SevenNet-l3i5 (machine-learned potential) run on In3AlGaN2Sb3 (space group Cm) (remark: doubtful: it relaxed to a cell whose proportions differ from the given one's by over 8%; without LO-TO splitting) finished: ω_max(Γ) = 551 1/cm
PBE run on ordered Sn₀.₂₅Si₀.₇₅ (space group Fmm2), +1.5% biaxial strain in the (010) plane, other dimensions held (remark: without LO-TO splitting) finished: ω_max(Γ) = 449 1/cm
PBEsol run on δ-WN (space group P-6m2), +1% uniaxial strain along [1-100] (remark: without LO-TO splitting) finished: ω_max(Γ) = 485 1/cm
PET-OMat-S (machine-learned potential) run on LuGa₃ (space group Pm-3m), +4.5% uniaxial strain along [111], other dimensions held (remark: without LO-TO splitting) finished: ω_max(Γ) = 162 1/cm
PET-OMAD-S (machine-learned potential) run on Ti₄MoAl₃ (space group Cm) (remark: without LO-TO splitting) finished: ω_max(Γ) = 339 1/cm
PET-MAD-S 1.6+D3(BJ) (machine-learned potential) run on YAlN2 (space group P4/mmm) (remark: without LO-TO splitting) finished: ω_max(Γ) = 628 1/cm
rigid-ion Morse (force field) run on Ba₂ZrSnO₆ (space group P4/mmm), +1% biaxial strain in the (001) plane (remark: without LO-TO splitting) finished: ω_max(Γ) = 790 1/cm
SevenNet-0 (machine-learned potential) run on FePtCoNi (space group Pmmm) (remark: without LO-TO splitting) finished: ω_max(Γ) = 196 1/cm
PET-OMat-S (machine-learned potential) run on LaSi (lanthanum monosilicide) (space group Cmcm) (remark: without LO-TO splitting) finished: ω_max(Γ) = 288 1/cm
MACE-MPA-0 (machine-learned potential) run on Cu₃In (space group Pm-3m), on the lattice of Ag3In (remark: without LO-TO splitting) finished: ω_max(Γ) = 90 1/cm
PET-MAD-S 1.6 (machine-learned potential) run on RbLaAl2Ge2 (space group Pmm2) (remark: without LO-TO splitting) finished: ω_max(Γ) = 376 1/cm
PET-OMat-S (machine-learned potential) run on Cu₃ZnSSe₃ (space group Pm) (remark: without LO-TO splitting) finished: ω_max(Γ) = 294 1/cm
PBE run on ordered AlSb₀.₇₅As₀.₂₅ (space group Amm2), -0.8% biaxial strain in the (001) plane (remark: without LO-TO splitting) finished: ω_max(Γ) = 345 1/cm
rev-vdW-DF2 run on GeS (germanium monosulfide) (space group P6₃mc) (remark: without LO-TO splitting) finished: ω_max(Γ) = 330 1/cm
MACE-MPA-0 (machine-learned potential) run on wurtzite gallium arsenide (space group P6₃mc), on the lattice of AlAs (remark: without LO-TO splitting) finished: ω_max(Γ) = 248 1/cm; vs measured: GaAs (P63mc): highest zone-centre phonon = 267 cm⁻¹ (nanostructure, Raman scattering at room temperature)
PET-MAD-S 1.6 (machine-learned potential) run on Pb₃HgSe₄ (space group R-3m) (remark: without LO-TO splitting) finished: ω_max(Γ) = 151 1/cm
LDA run on rutile SnO2 (space group P42/mnm), +3% uniaxial strain along [001], other dimensions held (remark: without LO-TO splitting) finished: ω_max(Γ) = 713 1/cm; vs measured: unstrained SnO2 (rutile, P42/mnm): highest zone-centre phonon = 776 cm⁻¹ (single crystal, B2g, Raman)
PET-OMAD-S+D3(BJ) (machine-learned potential) run on ordered RbSn₀.₅Ge₀.₅Br₃ (space group P4/mmm) (remark: without LO-TO splitting) finished: ω_max(Γ) = 165 1/cm
PBEsol+D3 run on CaCd₂As₂ (space group P-3m1), -1% biaxial strain in the (0001) plane (remark: without LO-TO splitting) finished: ω_max(Γ) = 202 1/cm
SevenNet-l3i5 (machine-learned potential) run on ZrReB₄ (space group P-6m2) (remark: without LO-TO splitting) finished: ω_max(Γ) = 964 1/cm
PET-OMat-S (machine-learned potential) run on CeCoO3 (space group R-3c) (remark: without LO-TO splitting) finished: ω_max(Γ) = 622 1/cm
PET-OMat-S (machine-learned potential) run on Pb₂ZnSeTe₂ (space group P3m1) (remark: without LO-TO splitting) finished: ω_max(Γ) = 144 1/cm
PET-OMat-S (machine-learned potential) run on IrPtSi₂ (space group Pmm2) (remark: without LO-TO splitting) finished: ω_max(Γ) = 396 1/cm
PBEsol run on ordered W₀.₅Mo₀.₅Te₂, ultrathin sheet, +2% biaxial strain in its plane (remark: without LO-TO splitting) finished: ω_max(Γ) = 283 1/cm
Stillinger-Weber (force field) run on CdHgS2 (space group P-4m2) (remark: without LO-TO splitting) finished: ω_max(Γ) = 368 1/cm
r2SCAN run on K₄CdP₂ (space group R-3m), +0.8% uniaxial strain along [11-20] (remark: without LO-TO splitting) finished: ω_max(Γ) = 345 1/cm; vs measured: unstrained K4CdP2 (R-3m): highest zone-centre phonon = 355 cm⁻¹ (powder, far-infrared absorption)
PET-OMat-S (machine-learned potential) run on alpha-gallium oxide, +2% biaxial strain in the (0001) plane (remark: without LO-TO splitting) finished: ω_max(Γ) = 616 1/cm; vs measured: Ga2O3 (corundum, R-3c): highest zone-centre phonon = 686.7 cm⁻¹ (film, Raman scattering)
SevenNet-0 (machine-learned potential) run on Pb₃Ge₃STe₅ (space group Pmmm) (remark: without LO-TO splitting) finished: ω_max(Γ) = 125 1/cm
PBE run on InGaP2 (space group P3m1), +1.6% biaxial strain in the (0001) plane (remark: without LO-TO splitting) finished: ω_max(Γ) = 333 1/cm; vs measured: unstrained InGaP2 (alloy, F-43m): highest zone-centre phonon = 372 cm⁻¹ (infrared transmission)
MACE-MPA-0 (machine-learned potential) run on Fe₃Co₂Pt₇ (space group P-4m2) (remark: without LO-TO splitting) finished: ω_max(Γ) = 204 1/cm
PW91 run on wurtzite Si₀.₅Ge₀.₅ (space group P6₃mc) (remark: without LO-TO splitting) finished: ω_max(Γ) = 399 1/cm; vs measured: Si0.5Ge0.5 (diamond-type random alloy, Fd-3m): highest zone-centre phonon = 490 cm⁻¹ (film, 300 K, Raman scattering)
PBE run on InGa3As4 (space group Amm2) (remark: without LO-TO splitting) finished: ω_max(Γ) = 240 1/cm